Computed values

KCN (Pmmn, orthorhombic) by PBE → computed smallest direct gap 5.46 eV
CsCl-type AuTm (Pm-3m, cubic) by PBE → volume 22.4 Å³ per atom [measured: volume 21.80 Å³/atom (diffraction)]
full-Heusler GaNbNi2 by PBE → ΔH_f -0.35 eV per atom
bcc Cr by r²SCAN0 → computed smallest direct gap 0.48 eV
ceria (CeO2) by r²SCAN+D4 → single-crystal elastic constant C33 368 GPa, single-crystal elastic constant C44 57.1 GPa, single-crystal elastic constant C66 57.1 GPa [measured: C44 60 GPa (fluorite, single crystal, 298 K)]
Ti2Na2Sb2O (I4/mmm, tetragonal) by rVV10 (remark: in its own antiferromagnetic order) → magnetic moment per atom 0.00 μ_B/atom
thallium cadmium iodide (Tl4CdI6) (P4/mnc, tetragonal) by PBE0 → unit-cell parameter a 9.415 Å, c 9.898 Å [measured: a = 9.232, c = 9.601 Å (293 K, diffraction)]
GdPd (Cmcm) by HSEsol → ΔH_f -0.93 eV per atom [measured: formation enthalpy -165 kJ/mol (by direct synthesis calorimetry)]